First-principles data

When NaYTe4O10 (space group P42/nbc, no. 133) is calculated with B3LYP, the unit-cell parameter a is 9.111 Å and the c-axis length is 13.706 Å. In experiments on it, a = 8.934, c = 13.485 Å (298 K, diffraction).
When rhombohedral BiFeO3 (space group R3c, no. 161) is calculated with rVV10, the unit-cell parameter a is 5.641 Å and the c-axis length is 13.928 Å. Experiment gives BiFeO3 (R3c) a = 5.582, c = 13.869 Å (rhombohedral distorted perovskite, 300 K, hexagonal setting, X-ray powder diffraction refinement).
When C15 LaPt2 is calculated with PBE+D3, the unit-cell parameter a is 7.770 Å. In the lab, it shows a = 7.776 Å (C15).
When monoclinic B2S3 is calculated with SCAN, the cell volume per atom is 20.8 A^3/atom. In experiments on B2S3 (P21/c), the volume is 20.04 Å³/atom (diffraction).
We ran r²SCAN+D4 on hcp Gd and found that its modulus of elasticity in shear (isotropic) is 25.8 GPa, its E (polycrystalline average) is 63.3 GPa, its ν (polycrystalline) is 0.225, its elastic constant C11 is 76.9 GPa, its elastic constant C12 is 26.6 GPa and its elastic constant C13 is 14.8 GPa. When it is measured, the shear modulus is 22.3 GPa, the Young's modulus is 54.8 GPa (hcp, 298 K), the Poisson's ratio is 0.259 (α (hcp)), the C11 is 66.7 GPa (α, hcp, single crystal, 298 K, adiabatic), the C12 is 25.6 GPa (hexagonal, single crystal, 298 K) and the C13 is 21.3 GPa (α, hcp, single crystal, 298 K, adiabatic).
We ran PBE+D3 on dolerophanite (Cu2O(SO4)) and found that its cell volume per atom is 12.1 A^3/atom. Experimentally, it has a volume of 11.94 Å³/atom (diffraction).
We ran HISS on InSb2Se4Br (space group C2/m, no. 12) (at the r2SCAN+rVV10 geometry) and found that its calculated direct gap E_g^dir is 1.93 eV. As measured, it has a band gap of 1.35 eV (UV-vis diffuse reflectance).
When Mg10Si3O14(OH)4 (space group Pnn2, no. 34) is calculated with vdW-DF3-opt2, the calculated VBM–CBM gap is 5.16 eV.
When Cr5B3 (space group I4/mcm, no. 140) is calculated with LAK, the ΔH_f is -0.15 eV/atom. When it is measured, the formation enthalpy is -248.9 kJ/mol (tetragonal, 298 K).
We ran optB88-vdW on brucite Mg(OH)2 (space group P-3m1) and found that its unit-cell parameter a is 3.164 Å and its c-axis length is 4.699 Å. In the lab, it shows a = 3.147, c = 4.769 Å (brucite).
We ran vdW-DF2 on Cs3Cu2I5 (space group Pnma, no. 62) and found that its ΔH_f is -1.11 eV/atom.
We ran r²SCAN on ZnBr2 (space group I41/acd, no. 142) and found that its cell volume per atom is 31.2 A^3/atom. When ZnBr2 (I41/acd) is measured, the volume is 29.42 Å³/atom (diffraction).